r2SCAN meta-GGA run on TiS2 (P-3m1) (remark: without LO-TO splitting) finished: highest zone-center phonon frequency = 374 cm-1
r2SCAN+rVV10 run on glaserite-type K3NaO8Se2 (#164) (remark: without LO-TO splitting) finished: highest zone-center phonon frequency = 931 cm-1
r2SCAN meta-GGA run on zeta-O5V2 (#12) (remark: without LO-TO splitting) finished: highest zone-center phonon frequency = 1128 cm-1; vs observed: O5V2 (layered O5V2 (PDF 41-1426), Pmmn): highest zone-centre phonon 996 cm⁻¹ (powder, operando Raman spectroscopy)
r2SCAN+rVV10 run on Br6CuRb2Rh (#87) (remark: without LO-TO splitting) finished: highest zone-center phonon frequency = 223 cm-1
HSE06 hybrid DFT run on AlGaSb2 (#115) (remark: without LO-TO splitting) finished: highest zone-center phonon frequency = 333 cm-1
r2SCAN meta-GGA run on LiO3Sb (#52) (remark: without LO-TO splitting) finished: highest zone-center phonon frequency = 782 cm-1
r2SCAN+rVV10 run on Br2NaRb (#227) (remark: without LO-TO splitting) finished: highest zone-center phonon frequency = 157 cm-1
r2SCAN+rVV10 run on F6LuRb3 (#139) (remark: without LO-TO splitting) finished: highest zone-center phonon frequency = 528 cm-1
r2SCAN+rVV10 run on Bi2O2Se (#139) (remark: without LO-TO splitting) finished: highest zone-center phonon frequency = 441 cm-1
r2SCAN meta-GGA run on Ba7Hf6TiO21 (R-3) (remark: without LO-TO splitting) finished: highest zone-center phonon frequency = 782 cm-1
r2SCAN+rVV10 run on NaBeBO3 (P63/m) (remark: without LO-TO splitting) finished: highest zone-center phonon frequency = 1273 cm-1
r2SCAN meta-GGA run on BiInLi2S4 (#13) (remark: without LO-TO splitting) finished: highest zone-center phonon frequency = 315 cm-1
r2SCAN+rVV10 run on KTaB2O6 (Pna21) (remark: without LO-TO splitting) finished: highest zone-center phonon frequency = 1528 cm-1
r2SCAN meta-GGA run on MoO6RbV (#9) (remark: without LO-TO splitting) finished: highest zone-center phonon frequency = 941 cm-1
r2SCAN+rVV10 run on LaCl3 (Pm-3m) (remark: without LO-TO splitting) finished: highest zone-center phonon frequency = 264 cm-1; vs observed: LaCl3 (P63/m): highest zone-centre phonon 217 cm⁻¹ (Raman scattering)
r2SCAN meta-GGA run on K2Ca4USi4O16 (P-1) (remark: without LO-TO splitting) finished: highest zone-center phonon frequency = 1059 cm-1
r2SCAN+D4 run on AlOCl (Pca21) (remark: without LO-TO splitting) finished: highest zone-center phonon frequency = 781 cm-1
r2SCAN meta-GGA run on Nd2Ti2O7 (I4/mmm) (remark: without LO-TO splitting) finished: highest zone-center phonon frequency = 936 cm-1
r2SCAN+rVV10 run on BaCs4I6 (#71) (remark: without LO-TO splitting) finished: highest zone-center phonon frequency = 89 cm-1
r2SCAN meta-GGA run on GeMgNa2S4 (#121) (remark: without LO-TO splitting) finished: highest zone-center phonon frequency = 411 cm-1
r2SCAN meta-GGA run on KNaO6Ta2 (#160) (remark: without LO-TO splitting) finished: highest zone-center phonon frequency = 957 cm-1
r2SCAN meta-GGA run on PtSnZr (#216) (remark: without LO-TO splitting) finished: highest zone-center phonon frequency = 191 cm-1
r2SCAN meta-GGA run on Ba2LaO6V (#36) (remark: without LO-TO splitting) finished: highest zone-center phonon frequency = 839 cm-1
r2SCAN+rVV10 run on Cs6FHTe2 (#225) (remark: without LO-TO splitting) finished: highest zone-center phonon frequency = 730 cm-1